RbAuSe (Cmcm)
functional: r2SCAN meta-GGA
lattice constant a: 6.837 Å
lattice constant b: 8.391 Å
lattice constant c: 6.890 Å
density: 6.072 g/cm³
mean distance to the nearest neighbour: 2.781 Å
mean distance from Se to its 2 nearest neighbours: 2.436 Å
expt.: a = 6.782, b = 8.332, c = 6.744 Å (diffraction, on the paper's own axes)

TiIrRhPt (Pmmm), -1.5% [100] uniaxial strain
functional: r2SCAN meta-GGA
lattice constant a: 3.752 Å
lattice constant b: 3.883 Å
lattice constant c: 3.919 Å
density: 15.64 g/cm³
mean distance to the nearest neighbour: 2.700 Å
shortest distance from Pt to its first shell of neighbours: 2.700 Å

15R-SiC (R3m)
functional: HSE06 hybrid DFT
lattice constant a: 3.073 Å
lattice constant c: 37.70 Å
density: 3.238 g/cm³
mean distance to the nearest neighbour: 1.882 Å
shortest distance from C to its first shell of neighbours: 1.880 Å
longest distance from C to its first shell of neighbours: 1.891 Å
expt.: a = 3.08, c = 37.7 Å (15-layer polytype), density = 3.21 g/cm³ (15R)

Rh4NiPtAl6 (I4/mmm)
functional: r2SCAN meta-GGA
lattice constant a: 4.217 Å
lattice constant c: 17.82 Å
density: 8.666 g/cm³
mean distance to the nearest neighbour: 2.573 Å

Cs2CaH2F2 (I4/mmm), at 1 GPa
functional: r2SCAN meta-GGA
lattice constant a: 4.495 Å
lattice constant c: 15.08 Å
density: 3.770 g/cm³
mean distance to the nearest neighbour: 2.487 Å
shortest distance from Ca to its first shell of neighbours: 2.248 Å
longest distance from Ca to its first shell of neighbours: 2.281 Å

Ce4Mn4SiGe3 (I4mm), at 10 GPa
functional: r2SCAN meta-GGA
lattice constant a: 5.807 Å
lattice constant c: 12.37 Å
density: 8.166 g/cm³
mean distance to the nearest neighbour: 2.499 Å
shortest distance from Si to its first shell of neighbours: 2.329 Å
longest distance from Si to its first shell of neighbours: 2.329 Å

Hg₃Zn₃SeTe₅ (P3m1), at p = 1.5 GPa
functional: r2SCAN meta-GGA
lattice constant a: 4.366 Å
density: 6.982 g/cm³
mean distance to the nearest neighbour: 2.656 Å
mean distance from the Hg site to its 4 nearest neighbours: 2.776 Å

As₄Se₃ (R-3m), at p = 6 GPa
functional: r2SCAN+D3(BJ)
lattice constant a: 3.704 Å
lattice constant c: 35.90 Å
density: 6.265 g/cm³
mean distance to the nearest neighbour: 2.578 Å
shortest distance from As to its first shell of neighbours: 2.494 Å
longest distance from As to its first shell of neighbours: 2.731 Å

Ruddlesden–Popper Sr₃Ti₂O₇ (I4/mmm)
functional: r2SCAN meta-GGA
lattice constant a: 3.902 Å
lattice constant c: 20.34 Å
density: 5.045 g/cm³
mean distance to the nearest neighbour: 2.111 Å
shortest distance from Ti to its first shell of neighbours: 1.951 Å
longest distance from Ti to its first shell of neighbours: 1.985 Å
expt.: a = 3.9 Å (Ruddlesden-Popper n=2)

YRhIn2 (Cmcm), -0.8% biaxial strain in the (100) plane
functional: r2SCAN meta-GGA
lattice constant a: 4.423 Å
lattice constant b: 10.09 Å
lattice constant c: 7.703 Å
density: 8.140 g/cm³
mean distance to the nearest neighbour: 2.760 Å
shortest distance from Y to its first shell of neighbours: 2.835 Å

Al3As2Sb (P3m1)
functional: DFT (PBEsol)
lattice constant a: 4.124 Å
lattice constant c: 10.12 Å
density: 3.925 g/cm³
mean distance to the nearest neighbour: 2.489 Å

Nb₄B₂SnTe (P-6m2), +2.4% [11-20] uniaxial strain
functional: r2SCAN meta-GGA
lattice constant a: 3.429 Å
lattice constant c: 13.06 Å
density: 7.878 g/cm³
mean distance to the nearest neighbour: 2.435 Å
shortest distance from B to its first shell of neighbours: 2.272 Å
longest distance from B to its first shell of neighbours: 2.309 Å

Ca2Pb3O8 (C2/m)
functional: r2SCAN meta-GGA
lattice constant a: 11.55 Å
lattice constant b: 6.624 Å
lattice constant c: 5.554 Å
density: 6.947 g/cm³
mean distance to the nearest neighbour: 2.195 Å
β of the conventional cell: 111.0 °

CuBiZrS₄ (Imma), at p = 2 GPa
functional: r2SCAN meta-GGA
lattice constant a: 7.458 Å
lattice constant b: 7.527 Å
lattice constant c: 10.84 Å
density: 5.369 g/cm³
mean distance to the nearest neighbour: 2.412 Å
shortest distance from Zr to its first shell of neighbours: 2.551 Å

CdGeN₂ (I-42d), +0.8% (001) biaxial strain
functional: r2SCAN meta-GGA
lattice constant a: 4.972 Å
lattice constant c: 8.534 Å
density: 6.708 g/cm³
mean distance to the nearest neighbour: 1.971 Å
shortest distance from N to its first shell of neighbours: 1.867 Å
longest distance from N to its first shell of neighbours: 1.867 Å

Li2CdThTe4 (P2/m)
functional: r2SCAN meta-GGA
lattice constant a: 7.527 Å
lattice constant b: 4.407 Å
lattice constant c: 7.536 Å
density: 6.133 g/cm³
mean distance to the nearest neighbour: 3.008 Å
β of the conventional cell: 109.8 °